First-principles data

Calculations on rhombohedral Zn₂InSbO₆ (space group No. 146) (T/K = 600) with DFT-r2SCAN yield a lattice thermal conductivity (a) of 2.8 W/(m K), a lattice thermal conductivity (b) of 2.8 W/(m K) and a lattice thermal conductivity (c) of 2.7 W/(m K).

Calculations on orthorhombic Rb₂MoS₄ (space group No. 62) (T/K = 300) with r²SCAN+rVV10 yield a lattice thermal conductivity of 0.44 W/(m K), an isotopically pure lattice thermal conductivity of 0.45 W/(m K), a lattice thermal conductivity in 100 nm grains of 0.41 W/(m K), a lattice thermal diffusivity of 0.35 mm²/s, an isochoric heat capacity of 1.28 MJ/(m³ K) and a heat capacity weighted anharmonic linewidth percent of frequency of 6.0.

With r²SCAN+U, we obtain for triclinic AgMnF₆ (space group No. 2) (T/K = 300) a lattice thermal conductivity of 3.0 W/(m K), an isotopically pure lattice thermal conductivity of 3.0 W/(m K), a lattice thermal conductivity in 100 nm grains of 2.5 W/(m K), a lattice thermal diffusivity of 1.1 mm²/s, an isochoric heat capacity of 2.67 MJ/(m³ K) and a heat capacity weighted anharmonic linewidth percent of frequency of 4.0.

With DFT-r2SCAN, we obtain for Ce2CdO2Se2 (space group P42/nmc) (at 300 K) a lattice thermal conductivity (a) of 5.4 W/(m K), a lattice thermal conductivity (b) of 5.4 W/(m K) and a lattice thermal conductivity (c) of 1.8 W/(m K).

With DFT-r2SCAN, we obtain for cubic DyNiSb (space group No. 216) (T/K = 300) a lattice thermal conductivity of 9.3 W/(m K), an isotopically pure lattice thermal conductivity of 9.5 W/(m K), a lattice thermal conductivity in 100 nm grains of 6.4 W/(m K), a lattice thermal diffusivity of 4.9 mm²/s, an isochoric heat capacity of 1.90 MJ/(m³ K) and a heat capacity weighted anharmonic linewidth percent of frequency of 1.0.

With DFT-r2SCAN, we obtain for hexagonal CuF₃ (space group No. 182) (T/K = 300) a lattice thermal conductivity of 16 W/(m K), an isotopically pure lattice thermal conductivity of 16 W/(m K), a lattice thermal conductivity in 100 nm grains of 10 W/(m K), a lattice thermal diffusivity of 4.9 mm²/s, an isochoric heat capacity of 3.23 MJ/(m³ K) and a heat capacity weighted anharmonic linewidth percent of frequency of 1.0.

With r²SCAN+U, we obtain for MgFeSiO₄ olivine (T/K = 600) a lattice thermal conductivity (a) of 2.4 W/(m K), a lattice thermal conductivity (b) of 3.9 W/(m K) and a lattice thermal conductivity (c) of 4.1 W/(m K).

Calculations on monoclinic LaSbO₄ (space group No. 14) (T/K = 300) with DFT-r2SCAN yield a lattice thermal conductivity (a) of 3.0 W/(m K), a lattice thermal conductivity (b) of 2.8 W/(m K) and a lattice thermal conductivity (c) of 2.4 W/(m K).

With DFT-r2SCAN, we obtain for monoclinic ordered Cd₀.₅Zn₀.₅S (space group No. 8) (T/K = 300) a lattice thermal conductivity (a) of 8.3 W/(m K), a lattice thermal conductivity (b) of 9.9 W/(m K) and a lattice thermal conductivity (c) of 9.2 W/(m K).

Calculations on orthorhombic Y₂MoO₅ (space group No. 62) (T/K = 600) with r²SCAN+U yield a lattice thermal conductivity of 4.2 W/(m K), an isotopically pure lattice thermal conductivity of 4.3 W/(m K), a lattice thermal conductivity in 100 nm grains of 3.4 W/(m K), a lattice thermal diffusivity of 1.2 mm²/s, an isochoric heat capacity of 3.40 MJ/(m³ K) and a heat capacity weighted anharmonic linewidth percent of frequency of 3.6.

Calculations on rhombohedral FeScIn₂O₆ (space group No. 146) (T/K = 300) with r²SCAN+U yield a lattice thermal conductivity (a) of 12 W/(m K), a lattice thermal conductivity (b) of 12 W/(m K) and a lattice thermal conductivity (c) of 11 W/(m K).

Calculations on orthorhombic EuAl₂S₄ (space group No. 66) (T/K = 300) with DFT-r2SCAN yield a lattice thermal conductivity (a) of 8.0 W/(m K), a lattice thermal conductivity (b) of 2.1 W/(m K) and a lattice thermal conductivity (c) of 2.1 W/(m K).

Calculations on Gd3Y13O24 (space group C2) (at 300 K) with DFT-r2SCAN yield a lattice thermal conductivity (a) of 10 W/(m K), a lattice thermal conductivity (b) of 10 W/(m K) and a lattice thermal conductivity (c) of 10 W/(m K).

Calculations on monoclinic GaTe (space group No. 12) (T/K = 300) with r²SCAN+rVV10 yield a lattice thermal conductivity of 5.4 W/(m K), an isotopically pure lattice thermal conductivity of 5.5 W/(m K), a lattice thermal conductivity in 100 nm grains of 2.9 W/(m K), a lattice thermal diffusivity of 4.1 mm²/s, an isochoric heat capacity of 1.30 MJ/(m³ K) and a heat capacity weighted anharmonic linewidth percent of frequency of 0.81. In experiments on GaTe (C2/m), the thermal conductivity is 8 W/(m K) (single crystal, 300 K, laser flash).

Calculations on tetragonal Ag₂InAlSe₄ (space group No. 82) (T/K = 300) with r²SCAN+rVV10 yield a lattice thermal conductivity of 0.50 W/(m K), an isotopically pure lattice thermal conductivity of 0.50 W/(m K), a lattice thermal conductivity in 100 nm grains of 0.46 W/(m K), a lattice thermal diffusivity of 0.33 mm²/s, an isochoric heat capacity of 1.51 MJ/(m³ K) and a heat capacity weighted anharmonic linewidth percent of frequency of 6.0.

Calculations on orthorhombic Cs₂CoS₂ (space group No. 72) (T/K = 300) with r²SCAN+rVV10 yield a lattice thermal conductivity of 1.2 W/(m K), an isotopically pure lattice thermal conductivity of 1.2 W/(m K), a lattice thermal conductivity in 100 nm grains of 0.97 W/(m K), a lattice thermal diffusivity of 0.92 mm²/s, an isochoric heat capacity of 1.28 MJ/(m³ K) and a heat capacity weighted anharmonic linewidth percent of frequency of 3.4.